Relaxed structures from a DFT study of Be on Bi's site in Bi2Se3 (R-3m)

They can include metastable forms and reference structures, such as a clean host or a free molecule. Learned potentials proposed many of the starting structures, and made any amorphous part.

A periodic cell (BeBi19Se30, charge -1), relaxed in r2SCAN+rVV10:
50
Lattice="-10.3616 3.5894 0 -4.1447 -4.7858 -9.76 -6.217 -5.9823 9.76" pbc="T T T"
Bi -12.411 -2.378 -7.829
Bi -8.284 -2.428 -7.834
Se -14.499 -3.582 -6.293
Se -10.338 -3.623 -6.301
Se -6.227 -3.629 -6.308
Se -12.404 0.051 -6.307
Se -16.59 -4.784 -3.483
Se -12.43 -4.793 -3.497
Se -8.29 -4.807 -3.488
Se -14.52 -1.214 -3.504
Se -10.4 -1.201 -3.497
Se -6.223 -1.203 -3.497
Bi -12.429 -2.38 -1.956
Bi -18.658 -6.001 -1.941
Bi -10.365 -5.982 -1.932
Bi -6.219 -5.985 -1.925
Bi -14.508 -5.922 -1.89
Bi -8.25 -2.419 -1.892
Bi -4.157 -2.396 -1.944
Bi -10.424 1.15 -1.903
Se -14.51 -3.619 -0.057
Se -6.236 -3.57 -0.061
Se -12.438 0 -0.06
Se -16.578 -7.159 -0.003
Se -12.44 -7.156 -0.004
Se -8.291 -7.181 0
Se -10.351 -3.586 0
Se -8.301 -0.014 0.017
Se -4.147 -0.021 0.001
Se -10.368 3.576 0.014
Bi -10.358 -8.364 1.932
Bi -8.232 -4.751 1.899
Bi -16.495 -4.712 1.896
Bi -12.486 -4.732 1.898
Bi -6.225 -1.296 1.89
Bi -2.085 -1.287 1.878
Bi -10.448 -1.163 1.878
Be -14.502 -1.19 2.953
Se -10.355 -5.934 3.441
Se -6.007 -5.843 3.365
Se -4.148 -2.625 3.353
Se -12.635 -2.263 3.357
Se -14.493 -5.976 3.474
Se -8.336 -2.379 3.452
Se -8.293 -7.179 6.259
Se -14.493 -3.59 6.274
Se -10.379 -3.622 6.258
Se -6.24 -3.596 6.277
Bi -12.444 -4.767 7.792
Bi -8.324 -4.784 7.808

A periodic cell (BeBi19Se30, charge +1), relaxed in r2SCAN+rVV10:
50
Lattice="-10.3616 3.5894 0 -4.1447 -4.7858 -9.76 -6.217 -5.9823 9.76" pbc="T T T"
Bi -8.29 -2.452 -7.82
Bi -12.45 -2.348 -7.785
Se -6.202 -3.58 -6.261
Se -12.373 0.075 -6.309
Se -10.383 -3.554 -6.249
Se -14.558 -3.532 -6.236
Se -16.641 -4.768 -3.51
Se -12.431 -4.795 -3.507
Se -14.471 -1.227 -3.49
Se -6.253 -1.237 -3.452
Se -8.29 -4.78 -3.45
Se -10.315 -1.239 -3.409
Bi -14.538 -5.959 -1.98
Bi -10.374 -6.037 -1.95
Bi -12.501 -2.422 -1.96
Bi -18.707 -5.954 -1.92
Bi -6.217 -6.024 -1.903
Bi -8.301 -2.404 -1.89
Bi -4.147 -2.407 -1.897
Bi -10.415 1.206 -1.857
Se -14.477 -3.767 -0.17
Se -12.462 -7.223 -0.031
Se -8.278 -7.179 -0.014
Se -4.198 -0.014 -0.027
Se -16.591 -7.07 0.077
Se -8.447 -0.023 0.12
Se -10.264 -3.676 0.162
Se -6.046 -3.683 0.217
Se -12.762 -0.181 0.246
Be -4.238 -3.945 1.611
Bi -16.434 -4.78 1.841
Bi -10.34 -8.38 1.916
Bi -12.497 -4.873 1.938
Bi -8.404 -4.678 1.924
Bi -2.098 -1.151 1.926
Bi -6.275 -1.152 1.952
Bi -10.508 -1.099 1.985
Se -14.926 -2.137 2.927
Se -4.156 -2.414 3.279
Se -14.529 -6.06 3.486
Se -10.411 -5.985 3.47
Se -8.39 -2.356 3.498
Se -12.691 -2.555 3.628
Se -10.474 -3.749 6.22
Se -6.248 -3.613 6.233
Se -8.295 -7.237 6.275
Se -14.653 -3.663 6.34
Bi -12.468 -4.82 7.8
Bi -8.346 -4.791 7.798
Se -6.232 -5.956 9.728

A periodic cell (BeBi19Se30, atomic moments summing to 0.6 μB), relaxed in r2SCAN+rVV10 with forces of up to 0.30 eV/Å left:
50
Lattice="-10.3616 3.5894 0 -4.1447 -4.7858 -9.76 -6.217 -5.9823 9.76" pbc="T T T"
Bi -8.299 -2.414 -7.839
Bi -12.454 -2.34 -7.805
Se -14.55 -3.564 -6.267
Se -6.22 -3.585 -6.275
Se -10.385 -3.548 -6.26
Se -12.381 0.073 -6.309
Se -16.636 -4.775 -3.509
Se -12.425 -4.792 -3.489
Se -8.293 -4.786 -3.453
Se -14.456 -1.24 -3.465
Se -6.25 -1.231 -3.454
Se -10.323 -1.23 -3.41
Bi -14.539 -5.974 -1.961
Bi -18.703 -5.957 -1.918
Bi -10.371 -6.006 -1.925
Bi -6.198 -6.012 -1.919
Bi -12.433 -2.444 -1.884
Bi -8.301 -2.401 -1.876
Bi -4.147 -2.413 -1.922
Bi -10.405 1.212 -1.861
Se -14.482 -3.762 -0.147
Se -12.467 -7.217 -0.036
Se -8.279 -7.178 -0.008
Se -16.592 -7.11 0.026
Se -4.192 -0.008 -0.025
Se -10.267 -3.664 0.123
Se -6.079 -3.644 0.149
Se -8.432 -0.028 0.092
Se -12.798 -0.202 0.267
Be -4.326 -3.998 1.591
Bi -10.337 -8.369 1.937
Bi -12.444 -4.815 1.936
Bi -16.429 -4.666 1.867
Bi -2.099 -1.182 1.924
Bi -6.283 -1.147 1.946
Bi -8.194 -4.782 2.025
Bi -10.515 -1.201 1.997
Se -15.203 -2.129 2.959
Se -4.175 -2.463 3.257
Se -14.512 -6.019 3.463
Se -10.352 -5.981 3.478
Se -12.728 -2.489 3.543
Se -8.338 -2.39 3.506
Se -10.469 -3.734 6.228
Se -6.25 -3.601 6.247
Se -8.287 -7.233 6.263
Se -14.646 -3.658 6.337
Bi -12.468 -4.808 7.847
Bi -8.347 -4.782 7.793
Se -6.234 -5.958 9.736

A periodic cell (BeBi19Se30, charge +1), relaxed in r2SCAN+rVV10 with forces of up to 0.10 eV/Å left:
50
Lattice="-10.3616 3.5894 0 -4.1447 -4.7858 -9.76 -6.217 -5.9823 9.76" pbc="T T T"
Bi -12.42 -2.476 -7.817
Bi -8.305 -2.461 -7.801
Se -10.343 -3.698 -6.291
Se -6.265 -3.668 -6.257
Se -14.505 -3.621 -6.265
Se -12.51 -0.105 -6.248
Se -8.293 -4.86 -3.495
Se -16.602 -4.818 -3.457
Se -14.573 -1.274 -3.451
Se -10.468 -1.198 -3.518
Se -6.212 -1.163 -3.494
Se -12.459 -4.774 -3.429
Bi -8.325 -2.413 -1.988
Bi -10.263 1.19 -2.035
Bi -10.349 -5.952 -1.874
Bi -6.27 -6.041 -1.877
Bi -14.521 -5.946 -1.888
Bi -4.294 -2.484 -1.91
Bi -12.469 -2.372 -1.877
Bi -18.649 -5.968 -1.848
Se -6.198 -3.482 -0.229
Se -8.299 0.009 -0.1
Se -12.446 -7.24 -0.009
Se -10.282 -3.604 0.047
Se -12.481 -0.061 0.047
Se -4.121 -0.023 -0.009
Se -0.048 -0.021 0.029
Se -8.329 -7.214 0.052
Se -16.587 -7.102 0.089
Se -14.61 -3.009 0.429
Be -13.742 -1.163 1.629
Bi -10.44 -8.458 1.947
Bi -12.579 -4.658 1.877
Bi -6.134 -1.358 1.857
Bi -2.104 -1.346 1.918
Bi -10.307 -1.218 1.933
Bi -8.4 -4.889 2.13
Bi -16.661 -4.831 2.106
Se -4.181 -3.051 2.994
Se -12.57 -2.228 3.261
Se -14.504 -5.98 3.503
Se -10.503 -5.916 3.49
Se -8.267 -2.416 3.48
Se -6.642 -6.205 4.084
Se -8.01 -6.983 5.865
Se -14.432 -3.604 6.291
Se -6.166 -3.523 6.302
Se -10.359 -3.436 6.314
Bi -8.224 -4.673 7.807
Bi -12.393 -4.787 7.883

A periodic cell (BeBi37Se57, charge +1), relaxed in r2SCAN+rVV10:
95
Lattice="-4.1447 9.5717 -9.76 -14.5063 3.5894 0 -4.1447 11.9646 9.76" pbc="T T T"
Bi -8.279 11.89 -7.869
Bi -16.588 11.97 -7.847
Bi -12.439 11.987 -7.831
Se -4.15 7.191 -6.292
Se -6.211 10.739 -6.309
Se -14.494 10.793 -6.29
Se -10.354 10.765 -6.302
Se -8.27 14.263 -6.342
Se -16.56 14.35 -6.309
Se -12.352 14.381 -6.344
Se -10.363 5.986 -3.464
Se -6.238 6.023 -3.484
Se -16.534 9.61 -3.488
Se -12.403 9.581 -3.43
Se -8.262 9.585 -3.417
Se -4.126 9.577 -3.446
Se -10.312 13.106 -3.383
Se -6.229 13.14 -3.432
Se -14.457 13.155 -3.446
Se -16.601 16.739 -3.425
Se -12.511 16.691 -3.438
Se -8.394 16.697 -3.417
Bi -4.121 4.81 -1.996
Bi -12.449 4.786 -1.912
Bi -8.286 4.816 -1.921
Bi -14.488 8.348 -1.919
Bi -10.316 8.334 -1.914
Bi -6.171 8.355 -1.883
Bi -16.589 11.944 -1.911
Bi -12.48 11.962 -1.922
Bi -8.256 11.972 -1.895
Bi -18.671 15.552 -1.882
Bi -14.533 15.587 -1.888
Bi -6.244 15.577 -1.886
Bi -12.433 19.145 -1.927
Bi -8.311 19.142 -1.937
Bi -16.605 19.171 -1.896
Bi -10.37 15.544 -1.828
Se -4.092 6.996 -0.176
Se -2.063 3.505 -0.069
Se -10.359 3.598 0.001
Se -12.43 7.178 0.009
Se -8.263 7.188 0.011
Se -14.509 10.763 0.024
Se -8.367 14.365 0.027
Se -10.411 17.929 0
Se -18.689 17.974 -0.009
Se -14.507 17.975 -0.036
Se -20.744 21.522 0.005
Se -16.598 21.546 -0.004
Se -12.432 21.512 -0.042
Se -8.287 21.509 -0.01
Se -6.187 3.72 0.057
Se -12.545 14.3 0.107
Se -10.245 10.699 0.164
Se -6.035 10.668 0.219
Se -16.865 14.215 0.246
Be -4.212 10.412 1.6
Bi -6.048 5.959 1.823
Bi -16.58 9.466 1.842
Bi -14.501 5.937 1.877
Bi -10.33 5.984 1.926
Bi -8.407 9.653 1.897
Bi -14.636 13.189 1.934
Bi -6.256 13.22 1.933
Bi -16.614 16.817 1.924
Bi -8.309 16.763 1.935
Bi -10.375 20.322 1.92
Bi -18.667 20.376 1.922
Bi -14.536 20.355 1.917
Bi -12.516 9.56 1.979
Bi -10.451 13.211 2.031
Bi -12.49 16.759 1.955
Se -4.5 8.621 2.917
Se -18.669 15.548 3.266
Se -14.557 8.331 3.464
Se -10.391 8.383 3.473
Se -16.761 11.752 3.55
Se -12.533 11.959 3.504
Se -8.332 11.975 3.479
Se -14.573 15.565 3.482
Se -10.402 15.599 3.513
Se -6.239 15.601 3.483
Se -16.587 19.184 3.477
Se -12.455 19.159 3.469
Se -6.212 10.682 6.236
Se -8.294 14.221 6.207
Se -14.562 10.78 6.313
Se -10.397 10.788 6.288
Se -16.608 14.352 6.296
Se -12.443 14.374 6.303
Se -18.642 17.947 6.273
Bi -10.332 13.145 7.778
Bi -6.239 13.128 7.754
Bi -14.511 13.19 7.848

A periodic cell (BeBi37Se57, charge -1), relaxed in r2SCAN+rVV10:
95
Lattice="-4.1447 9.5717 -9.76 -14.5063 3.5894 0 -4.1447 11.9646 9.76" pbc="T T T"
Se -4.144 9.573 -9.739
Bi -16.577 11.968 -7.821
Bi -12.43 11.986 -7.82
Bi -8.294 11.955 -7.836
Se -4.14 7.166 -6.273
Se -14.499 10.762 -6.272
Se -10.366 10.764 -6.273
Se -6.218 10.775 -6.275
Se -16.573 14.373 -6.275
Se -12.401 14.404 -6.298
Se -8.293 14.371 -6.287
Se -10.368 5.973 -3.484
Se -6.222 5.979 -3.495
Se -16.575 9.568 -3.497
Se -12.431 9.565 -3.497
Se -8.291 9.567 -3.495
Se -4.141 9.571 -3.511
Se -14.509 13.157 -3.5
Se -10.389 13.179 -3.5
Se -6.217 13.169 -3.493
Se -8.286 16.749 -3.471
Se -16.586 16.761 -3.496
Se -12.404 16.772 -3.497
Bi -12.422 11.975 -1.957
Bi -10.384 15.545 -1.96
Bi -12.44 4.788 -1.914
Bi -8.284 4.785 -1.931
Bi -4.144 4.842 -1.89
Bi -14.505 8.373 -1.934
Bi -10.357 8.376 -1.934
Bi -6.209 8.379 -1.943
Bi -8.245 11.938 -1.89
Bi -16.576 11.96 -1.943
Bi -14.56 15.527 -1.902
Bi -6.224 15.548 -1.922
Bi -18.655 15.55 -1.944
Bi -16.586 19.145 -1.93
Bi -12.431 19.114 -1.938
Bi -8.289 19.142 -1.901
Se -4.145 7.165 -0.064
Se -6.23 10.773 -0.068
Se -16.565 14.363 -0.068
Se -10.36 3.589 0.004
Se -6.214 3.604 0.006
Se -2.078 3.609 0.01
Se -12.44 7.185 -0.006
Se -8.281 7.181 -0.019
Se -14.514 10.763 -0.01
Se -10.348 10.761 -0.003
Se -12.456 14.344 0.005
Se -8.283 14.335 0.019
Se -18.653 17.93 0
Se -14.527 17.93 0.012
Se -10.362 17.942 0.021
Se -20.726 21.531 0.013
Se -16.582 21.533 0.017
Se -12.444 21.535 0.024
Bi -14.511 6.012 1.939
Bi -10.34 6.004 1.936
Bi -6.14 6.051 1.893
Bi -16.65 9.637 1.885
Bi -12.438 9.581 1.939
Bi -8.203 9.601 1.886
Bi -10.396 13.147 1.927
Bi -6.211 13.056 1.888
Bi -14.609 13.182 1.883
Bi -16.609 16.64 1.892
Bi -12.438 16.743 1.924
Bi -8.272 16.714 1.941
Bi -18.648 20.309 1.945
Bi -14.535 20.315 1.938
Bi -10.361 20.33 1.931
Be -4.147 9.567 2.98
Se -6.018 8.492 3.375
Se -16.784 12.08 3.377
Se -18.657 15.312 3.379
Se -14.539 8.42 3.466
Se -10.318 8.398 3.46
Se -8.296 11.948 3.469
Se -12.49 11.975 3.465
Se -14.519 15.537 3.473
Se -10.369 15.538 3.487
Se -6.207 15.488 3.472
Se -16.597 19.078 3.473
Se -12.442 19.13 3.487
Se -14.519 10.774 6.281
Se -10.364 10.758 6.278
Se -6.216 10.764 6.295
Se -12.433 14.349 6.28
Se -8.292 14.319 6.275
Se -16.579 14.354 6.298
Se -18.658 17.93 6.277
Bi -14.502 13.162 7.849
Bi -10.342 13.159 7.83
Bi -6.24 13.163 7.828

A periodic cell (BeBi37Se57, charge +1), relaxed in r2SCAN+rVV10:
95
Lattice="-4.1447 9.5717 -9.76 -14.5063 3.5894 0 -4.1447 11.9646 9.76" pbc="T T T"
Bi -8.271 11.895 -7.849
Bi -16.581 11.978 -7.831
Bi -12.433 11.995 -7.813
Se -4.151 7.199 -6.263
Se -6.208 10.745 -6.276
Se -14.492 10.797 -6.264
Se -10.354 10.765 -6.274
Se -8.265 14.275 -6.313
Se -16.562 14.357 -6.276
Se -12.343 14.399 -6.311
Se -10.365 5.986 -3.492
Se -6.232 6.021 -3.506
Se -16.541 9.602 -3.514
Se -12.41 9.577 -3.466
Se -8.264 9.579 -3.453
Se -4.123 9.577 -3.475
Se -6.219 13.138 -3.459
Se -14.454 13.154 -3.475
Se -16.601 16.738 -3.456
Se -10.314 13.103 -3.416
Se -12.502 16.692 -3.442
Se -8.388 16.684 -3.441
Bi -4.126 4.818 -1.993
Bi -8.319 19.132 -1.954
Bi -12.458 4.779 -1.929
Bi -8.293 4.81 -1.937
Bi -14.495 8.345 -1.939
Bi -10.326 8.337 -1.929
Bi -6.178 8.358 -1.9
Bi -16.59 11.939 -1.925
Bi -12.482 11.955 -1.938
Bi -8.258 11.965 -1.914
Bi -18.668 15.545 -1.893
Bi -14.528 15.587 -1.912
Bi -6.25 15.565 -1.893
Bi -12.437 19.141 -1.933
Bi -16.612 19.169 -1.911
Bi -10.379 15.533 -1.835
Se -4.086 7.021 -0.171
Se -2.062 3.511 -0.06
Se -10.358 3.598 -0.001
Se -12.432 7.176 0.004
Se -8.265 7.186 0.007
Se -14.5 10.754 0.023
Se -8.367 14.365 0.029
Se -10.41 17.93 0
Se -18.688 17.972 -0.007
Se -14.51 17.968 -0.039
Se -20.745 21.523 0.01
Se -16.596 21.549 -0.001
Se -12.434 21.517 -0.041
Se -8.288 21.509 -0.011
Se -6.188 3.704 0.055
Se -12.554 14.301 0.106
Se -10.242 10.698 0.162
Se -6.033 10.673 0.221
Se -16.872 14.214 0.249
Be -4.214 10.413 1.612
Bi -6.041 5.961 1.828
Bi -14.494 5.941 1.894
Bi -10.325 5.987 1.941
Bi -16.573 9.479 1.863
Bi -8.398 9.659 1.915
Bi -14.647 13.183 1.946
Bi -6.252 13.223 1.947
Bi -16.604 16.816 1.933
Bi -10.371 20.327 1.934
Bi -18.662 20.381 1.938
Bi -14.529 20.359 1.93
Bi -12.499 9.563 1.997
Bi -10.446 13.211 2.035
Bi -12.483 16.762 1.966
Bi -8.304 16.77 1.954
Se -4.509 8.625 2.927
Se -18.666 15.549 3.285
Se -14.553 8.332 3.493
Se -10.39 8.38 3.51
Se -12.533 11.963 3.528
Se -8.332 11.98 3.508
Se -14.572 15.567 3.505
Se -10.402 15.596 3.539
Se -6.241 15.6 3.512
Se -16.583 19.184 3.502
Se -12.456 19.163 3.495
Se -16.778 11.763 3.6
Se -6.215 10.674 6.207
Se -8.291 14.239 6.186
Se -18.642 17.942 6.242
Se -14.568 10.769 6.279
Se -10.396 10.776 6.258
Se -16.609 14.345 6.262
Se -12.449 14.369 6.27
Bi -6.247 13.126 7.739
Bi -10.341 13.137 7.754
Bi -14.521 13.179 7.83

A periodic cell (BeBi19Se30, charge -1), relaxed in r2SCAN+rVV10 with forces of up to 0.10 eV/Å left:
50
Lattice="-10.3616 3.5894 0 -4.1447 -4.7858 -9.76 -6.217 -5.9823 9.76" pbc="T T T"
Bi -8.27 -2.396 -7.854
Bi -12.408 -2.357 -7.85
Se -14.493 -3.58 -6.3
Se -10.33 -3.607 -6.321
Se -6.226 -3.608 -6.31
Se -12.398 0.06 -6.329
Se -16.607 -4.802 -3.508
Se -12.425 -4.766 -3.509
Se -8.291 -4.814 -3.515
Se -14.51 -1.215 -3.507
Se -10.446 -1.162 -3.492
Se -6.189 -1.224 -3.504
Bi -10.37 -5.979 -1.962
Bi -6.219 -5.998 -1.961
Bi -18.679 -5.981 -1.926
Bi -14.505 -5.962 -1.944
Bi -12.45 -2.384 -1.917
Bi -8.263 -2.406 -1.932
Bi -4.154 -2.42 -1.929
Bi -10.374 1.177 -1.928
Se -14.503 -3.714 -0.12
Se -6.288 -3.533 -0.128
Se -20.711 -7.174 -0.007
Se -16.573 -7.17 -0.041
Se -12.434 -7.16 -0.033
Se -8.287 -7.201 -0.044
Se -10.335 -3.588 -0.025
Se -8.28 -0.016 -0.002
Se -4.152 -0.006 -0.03
Se -12.89 -0.277 0.343
Bi -10.341 -8.365 1.919
Bi -8.141 -4.752 1.87
Bi -16.453 -4.665 1.863
Bi -12.419 -4.73 1.894
Bi -6.181 -1.272 1.892
Bi -2.087 -1.273 1.921
Bi -10.423 -1.198 1.915
Be -14.1 -0.983 2.297
Se -5.693 -5.683 3.016
Se -14.469 -5.961 3.449
Se -10.306 -5.944 3.423
Se -4.096 -2.585 3.367
Se -8.287 -2.401 3.446
Se -12.574 -2.274 3.379
Se -10.384 -3.679 6.22
Se -6.234 -3.605 6.245
Se -8.267 -7.196 6.264
Se -14.613 -3.667 6.287
Bi -12.422 -4.807 7.819
Bi -8.314 -4.774 7.787

A periodic cell (BeBi19Se30, charge -1), relaxed in r2SCAN+rVV10:
50
Lattice="-10.3616 3.5894 0 -4.1447 -4.7858 -9.76 -6.217 -5.9823 9.76" pbc="T T T"
Bi -12.408 -2.368 -7.832
Bi -8.279 -2.386 -7.832
Se -14.496 -3.564 -6.301
Se -10.325 -3.582 -6.289
Se -6.214 -3.604 -6.302
Se -12.378 0.067 -6.291
Se -12.403 -4.776 -3.501
Se -8.251 -4.775 -3.451
Se -16.567 -4.744 -3.491
Se -14.476 -1.194 -3.478
Se -6.203 -1.22 -3.457
Se -10.242 -1.25 -3.433
Bi -18.633 -5.97 -1.954
Bi -10.353 -5.974 -1.922
Bi -6.177 -5.967 -1.893
Bi -14.499 -5.931 -1.927
Bi -12.404 -2.399 -1.912
Bi -8.242 -2.396 -1.871
Bi -4.116 -2.396 -1.894
Bi -10.348 1.217 -1.888
Se -14.478 -3.651 -0.094
Se -12.339 0.059 -0.099
Se -20.707 -7.169 -0.003
Se -12.418 -7.151 -0.014
Se -8.28 -7.161 0.004
Se -16.559 -7.147 -0.01
Se -10.344 -3.582 -0.004
Se -8.291 0.019 0.018
Se -4.13 0.007 0.008
Se -5.819 -3.785 0.294
Bi -10.357 -8.327 1.949
Bi -16.522 -4.689 1.906
Bi -12.502 -4.669 1.892
Bi -6.2 -1.266 1.939
Bi -2.102 -1.251 1.884
Bi -10.469 -1.153 1.884
Bi -8.226 -4.757 1.957
Be -14.834 -0.987 2.367
Se -12.894 -2.094 3.054
Se -6.035 -5.825 3.384
Se -4.16 -2.576 3.37
Se -14.493 -5.939 3.471
Se -10.366 -5.924 3.466
Se -8.323 -2.365 3.476
Se -10.375 -3.629 6.229
Se -14.423 -3.539 6.24
Se -8.273 -7.188 6.274
Se -6.22 -3.581 6.267
Bi -8.31 -4.773 7.798
Bi -12.425 -4.747 7.796

A periodic cell (BeBi19Se30, charge +1), relaxed in r2SCAN+rVV10 with forces of up to 0.10 eV/Å left:
50
Lattice="-10.3616 3.5894 0 -4.1447 -4.7858 -9.76 -6.217 -5.9823 9.76" pbc="T T T"
Bi -8.291 -2.403 -7.78
Bi -12.376 -2.295 -7.783
Se -6.215 -3.626 -6.241
Se -14.434 -3.544 -6.22
Se -10.348 -3.54 -6.222
Se -12.344 0.09 -6.245
Se -16.65 -4.829 -3.505
Se -12.406 -4.838 -3.528
Se -8.28 -4.784 -3.452
Se -14.483 -1.223 -3.451
Se -10.244 -1.252 -3.418
Se -6.155 -1.302 -3.402
Bi -14.541 -6.002 -1.996
Bi -10.337 -5.987 -1.929
Bi -6.2 -6.04 -1.907
Bi -12.427 -2.503 -1.949
Bi -8.273 -2.454 -1.863
Bi -10.295 1.18 -1.903
Bi -18.672 -5.984 -1.841
Bi -4.16 -2.461 -1.845
Se -14.517 -3.787 -0.203
Se -16.549 -7.187 0.012
Se -8.29 -7.201 0.016
Se -10.317 -3.602 0.02
Se -4.123 -0.012 0.048
Se -0.05 -0.038 0.03
Se -12.434 -7.118 0.052
Se -8.313 0.008 0.098
Se -12.454 -0.225 0.211
Se -5.924 -3.757 0.302
Bi -12.441 -4.866 1.74
Bi -16.488 -4.68 1.924
Bi -10.336 -8.399 1.982
Bi -8.254 -4.795 1.982
Se -13.105 -1.647 2.039
Bi -2.107 -1.261 2.037
Bi -6.155 -1.174 1.999
Bi -10.111 -1.097 1.97
Be -4.795 -4.325 2.266
Se -10.408 -5.99 3.445
Se -6.03 -5.811 3.408
Se -14.447 -5.945 3.462
Se -4.26 -2.474 3.487
Se -8.209 -2.408 3.562
Se -10.424 -3.759 6.194
Se -8.271 -7.235 6.302
Se -14.536 -3.656 6.33
Se -6.226 -3.631 6.321
Bi -8.302 -4.864 7.786
Bi -12.346 -4.81 7.854

A periodic cell (BeBi19Se30, charge +1), relaxed in HSE06:
50
Lattice="-10.3616 3.5894 0 -4.1447 -4.7858 -9.76 -6.217 -5.9823 9.76" pbc="T T T"
Bi -8.286 -2.448 -7.838
Bi -12.453 -2.347 -7.803
Se -12.387 0.067 -6.352
Se -6.2 -3.577 -6.309
Se -14.56 -3.53 -6.275
Se -10.382 -3.546 -6.299
Se -16.64 -4.758 -3.465
Se -12.434 -4.78 -3.466
Se -8.292 -4.77 -3.405
Se -14.461 -1.237 -3.445
Se -10.319 -1.246 -3.37
Se -6.249 -1.239 -3.41
Bi -14.538 -5.937 -1.958
Bi -10.376 -6.036 -1.939
Bi -6.226 -6.025 -1.885
Bi -18.718 -5.948 -1.91
Bi -12.508 -2.418 -1.941
Bi -8.307 -2.398 -1.882
Bi -4.15 -2.413 -1.868
Bi -10.401 1.218 -1.855
Se -14.491 -3.771 -0.167
Se -12.463 -7.223 -0.041
Se -8.278 -7.182 -0.022
Se -4.198 -0.015 -0.027
Se -16.591 -7.059 0.077
Se -8.464 -0.03 0.124
Se -10.254 -3.68 0.163
Se -6.048 -3.679 0.22
Se -12.762 -0.183 0.253
Be -4.237 -3.95 1.603
Bi -16.433 -4.814 1.816
Bi -10.339 -8.375 1.896
Bi -12.487 -4.875 1.934
Bi -8.422 -4.654 1.901
Bi -6.27 -1.155 1.931
Bi -2.103 -1.156 1.91
Bi -10.494 -1.085 1.957
Se -14.895 -2.148 2.903
Se -4.158 -2.4 3.244
Se -14.523 -6.058 3.444
Se -10.414 -5.983 3.436
Se -8.381 -2.349 3.458
Se -12.681 -2.577 3.593
Se -8.31 -7.25 6.33
Se -10.479 -3.771 6.261
Se -6.26 -3.606 6.282
Se -14.637 -3.669 6.37
Bi -12.458 -4.833 7.81
Bi -8.356 -4.796 7.814
Se -6.226 -5.955 9.721

A periodic cell (BeBi19Se30, charge -1), relaxed in HSE06:
50
Lattice="-10.3616 3.5894 0 -4.1447 -4.7858 -9.76 -6.217 -5.9823 9.76" pbc="T T T"
Bi -12.412 -2.376 -7.853
Bi -8.279 -2.429 -7.851
Se -10.34 -3.618 -6.364
Se -6.223 -3.629 -6.363
Se -12.402 0.046 -6.36
Se -14.496 -3.581 -6.346
Se -14.524 -1.214 -3.453
Se -16.597 -4.782 -3.43
Se -12.435 -4.79 -3.441
Se -8.288 -4.807 -3.422
Se -10.413 -1.194 -3.445
Se -6.222 -1.2 -3.444
Bi -18.662 -6.002 -1.919
Bi -10.368 -5.985 -1.915
Bi -6.22 -5.988 -1.906
Bi -14.515 -5.921 -1.869
Bi -12.433 -2.375 -1.939
Bi -8.254 -2.412 -1.877
Bi -4.164 -2.395 -1.926
Bi -10.42 1.159 -1.888
Se -14.512 -3.633 -0.059
Se -6.253 -3.558 -0.074
Se -12.418 0.016 -0.072
Se -16.58 -7.158 -0.002
Se -12.44 -7.154 -0.004
Se -8.29 -7.18 0.001
Se -10.35 -3.586 0
Se -8.302 -0.018 0.019
Se -4.146 -0.024 0.002
Se -10.37 3.574 0.017
Bi -10.351 -8.368 1.914
Bi -8.223 -4.751 1.882
Bi -16.49 -4.713 1.877
Bi -12.487 -4.733 1.881
Bi -6.222 -1.305 1.873
Bi -2.082 -1.293 1.861
Bi -10.453 -1.16 1.862
Be -14.5 -1.195 2.932
Se -6.005 -5.849 3.33
Se -4.146 -2.632 3.312
Se -12.638 -2.268 3.323
Se -14.492 -5.971 3.421
Se -10.348 -5.931 3.381
Se -8.334 -2.379 3.395
Se -8.305 -7.184 6.319
Se -14.482 -3.58 6.312
Se -10.372 -3.636 6.309
Se -6.242 -3.599 6.324
Bi -12.445 -4.759 7.807
Bi -8.323 -4.785 7.827

A periodic cell (BeBi19Se30, net moment 1 μB), relaxed in HSE06:
50
Lattice="-10.3616 3.5894 0 -4.1447 -4.7858 -9.76 -6.217 -5.9823 9.76" pbc="T T T"
Se -14.499 -1.203 -9.733
Bi -12.418 -2.385 -7.833
Bi -8.292 -2.426 -7.837
Se -14.493 -3.588 -6.314
Se -10.344 -3.621 -6.319
Se -6.239 -3.615 -6.324
Se -12.427 0.05 -6.334
Se -16.58 -4.786 -3.457
Se -12.43 -4.782 -3.469
Se -8.297 -4.805 -3.466
Se -14.54 -1.203 -3.482
Se -10.428 -1.189 -3.472
Se -6.226 -1.197 -3.456
Bi -12.435 -2.363 -1.96
Bi -18.648 -6.008 -1.924
Bi -10.363 -5.982 -1.926
Bi -6.222 -5.979 -1.93
Bi -14.505 -5.926 -1.888
Bi -8.258 -2.412 -1.885
Bi -4.162 -2.391 -1.929
Bi -10.422 1.15 -1.888
Se -14.535 -3.663 -0.077
Se -6.264 -3.557 -0.08
Se -12.412 0.026 -0.059
Se -16.569 -7.159 0.003
Se -12.448 -7.162 -0.004
Se -8.311 -7.189 -0.005
Se -10.366 -3.584 -0.012
Se -8.286 -0.006 0.021
Se -4.127 -0.021 0.013
Bi -10.366 -8.358 1.929
Bi -16.499 -4.707 1.879
Bi -12.491 -4.729 1.881
Bi -8.228 -4.744 1.881
Bi -6.221 -1.31 1.887
Bi -2.086 -1.295 1.88
Bi -10.445 -1.168 1.874
Be -14.493 -1.19 2.928
Se -6.003 -5.841 3.317
Se -4.139 -2.628 3.339
Se -12.631 -2.267 3.325
Se -14.506 -5.97 3.433
Se -10.364 -5.923 3.401
Se -8.325 -2.385 3.42
Se -8.297 -7.182 6.304
Se -10.352 -3.654 6.287
Se -14.46 -3.593 6.311
Se -6.221 -3.603 6.31
Bi -12.431 -4.772 7.812
Bi -8.31 -4.795 7.828
